* triclinic ZnAl<sub>2</sub>Te<sub>2</sub>Se<sub>2</sub> (P1): r2SCAN+rVV10 C11 59.5 GPa, C12 29.6 GPa, C13 33.4 GPa, C22 61.5 GPa, C23 32.5 GPa, C33 64.7 GPa
* NaBi(CO3)2 (Pmc21): DFT (r2SCAN) formation energy relative to the convex hull 5 meV per atom, cohesive energy E<sub>c</sub> 5.16 eV atom⁻¹, crystal density 4.95 g/cc, formation energy with SOC -1.538 eV atom⁻¹
* PaGeO4Cl (C2/m): r2SCAN shifted to the HSE06 gap refractive index n<sub>b</sub> at 589 nm 1.96, c-axis refractive index at 589 nm 2.02, index of refraction for 589 nm light polarized perpendicular to the bc-plane 2.09
* cubic KNbI<sub>6</sub> (F-43m): r2SCAN+rVV10 electric field gradient (EFG) V<sub>zz</sub> at potassium nuclei 0.00 ×10²¹ V/m², electric field gradient (EFG) V<sub>zz</sub> at niobium nuclei 0.00 ×10²¹ V/m², electric field gradient (EFG) V<sub>zz</sub> at iodine nuclei 28.9 ×10²¹ V/m², asymmetry parameter η of the I EFG tensor 0.28, abs(C<sub>Q</sub>) for I 481 MHz, highest zero-field quadrupole resonance frequency of the I nuclei 142 MHz
* orthorhombic Ca<sub>3</sub>In<sub>2</sub>O<sub>6</sub> (Pmc2<sub>1</sub>): DFT (r2SCAN) 5s orbital population per In atom (occupied states) 0.6, mean energy of the filled indium 5s states measured from the valence band edge -4.60 eV, 5p orbital population per In atom (occupied states) 0.8, mean energy of the filled indium 5p states measured from the valence band edge -2.75 eV, 2p orbital population per O atom (occupied states) 5.2, mean energy of the filled oxygen 2p states measured from the valence band edge -1.61 eV
* tetragonal MgMoPt<sub>2</sub> (P4/mmm): DFT (r2SCAN) computed E<sub>gap</sub> 0.00 eV
* rhombohedral Cu<sub>2</sub>Sb<sub>3</sub> (R-3c): DFT (r2SCAN) absorption cross section per particle volume (C<sub>abs</sub>/V) for a small sphere immersed in water, 400 to 700 nm 10 μm²/μm³, absorption cross section per particle volume (C<sub>abs</sub>/V) for a small sphere immersed in water, 700 to 1350 nm 1.9 μm²/μm³
* orthorhombic ScGaO<sub>3</sub> (Pnma): DFT (r2SCAN) mean Bader atomic volume of scandium 8.4 Å³, mean Bader atomic volume of gallium 6.7 Å³, mean Bader atomic volume of oxygen 11.6 Å³
* monoclinic Ac<sub>3</sub>Re<sub>2</sub>O<sub>10</sub> (C2/m): DFT (r2SCAN) avg. Bader charge (Ac) 2.36 e, avg. Bader charge (Re) 2.58 e, avg. Bader charge (O) -1.22 e
* cubic Ta<sub>3</sub>Al<sub>3</sub>B (Fd-3m): DFT (r2SCAN) R at λ = 450 nm 48 %, R at λ = 550 nm 53 %, R at λ = 633 nm 53 %, R at λ = 650 nm 53 %
* BaGdSi4N7 (P63mc): DFT (r2SCAN) electron effective mass in the ab plane 0.46 m_0, effective mass of electrons along the crystallographic c axis 0.69 m_0
* rhombohedral Na<sub>4</sub>Y<sub>3</sub>NpS<sub>8</sub> (R-3m): r2SCAN shifted to the HSE06 gap computed offset of the absorption onset above the band gap 0.03 eV, photon energy at which the direct absorption coefficient reaches 10 μm⁻¹ 2.75 eV, direct contribution to the absorption coefficient at 589 nm 3.2 per μm, ideal solar cell efficiency for a 0.5 μm thick absorber with direct absorption only 24.0 %
* tetragonal La<sub>5</sub>InGa<sub>2</sub> (I4/mcm): DFT (r2SCAN) unscreened plasma frequency 1.63 eV, rms band velocity at the Fermi level 1.80 ×10⁵ m/s, λ × ρ<sub>0</sub> 37.5 ×10⁻¹⁶ Ω m², ħω_p,min 1.21 eV, largest principal plasma frequency 1.80 eV, resistivity–mean free path product along the best axis 32.0 ×10⁻¹⁶ Ω m²
* NaLiLu2F8 (Cmcm): DFT (r2SCAN) electron density-of-states effective mass 0.59 m_0, conduction band effective density of states N<sub>c</sub> at 300 K 1.1e+19 cm^-3, energy separation between the two lowest conduction bands 1.30 eV, effective hole mass 37 m_0, hole DOS mass m<sub>dh</sub> 24 m_0, N<sub>V</sub> (300 K) 3e+21 cm^-3
* K2PtC2 (P-3m1): DFT (r2SCAN) band gap pressure coefficient 31.0 meV/GPa, computed band-gap deformation potential dE_g/d ln V -0.92 eV, computed hydrostatic deformation potential of the lowest direct gap (dE/d ln V) -0.99 eV, bulk modulus under hydrostatic loading 29.6 GPa
* cubic MgPdPtZn (F-43m): DFT (r2SCAN) DOS at the Fermi level (SOC included) 0.35 per eV per atom
* NaTl2CeI6 (R3): r2SCAN+U site-resolved magnetic moment (Ce) 1.03 Bohr magnetons
* W2MoTe6 (P3m1): hybrid DFT (HSE06) computed E<sub>gap</sub> 1.25 eV
* orthorhombic Fr<sub>2</sub>Pt<sub>3</sub>S<sub>4</sub> (Fmmm): r2SCAN+rVV10 formation energy relative to the convex hull 0.0 meV per atom, crystal density 7.90 g/cc, formation energy with SOC -0.834 eV atom⁻¹
* MgTa2O6 (P321): DFT (r2SCAN) bulk elastic modulus 208 GPa [observed: MgTa2O6 (P42/mnm): bulk modulus 205.8 GPa (powder, high-pressure synchrotron X-ray diffraction)]
* triclinic HgZn<sub>2</sub>PuO<sub>6</sub> (P1): hybrid DFT (HSE06) computed E<sub>g</sub>^dir 2.53 eV
* tetragonal MnNi<sub>3</sub>Zn<sub>2</sub> (P4/mmm): DFT (r2SCAN) ε″ (interband, 0.5 eV) 43, ε″ (interband, 0.75 eV) 26, ε″ (interband, 1 eV) 19, ε″ (interband, 1.25 eV) 17, ε″ (interband, 1.5 eV) 18, ε″ (interband, 2 eV) 14
* Li2TaSbO6 (R3): r2SCAN shifted to the HSE06 gap long-wavelength refractive index 1.99, high-frequency dielectric constant 3.94, RI at 589 nm 2.03, birefringence Δn at long wavelengths 0.012, birefringence (λ = 589 nm) 0.015, Abbe number V<sub>d</sub> 35
* orthorhombic Y<sub>3</sub>Pt<sub>4</sub>Ga<sub>4</sub> (Immm): DFT (r2SCAN) N(E<sub>F</sub>) 0.53 per eV per atom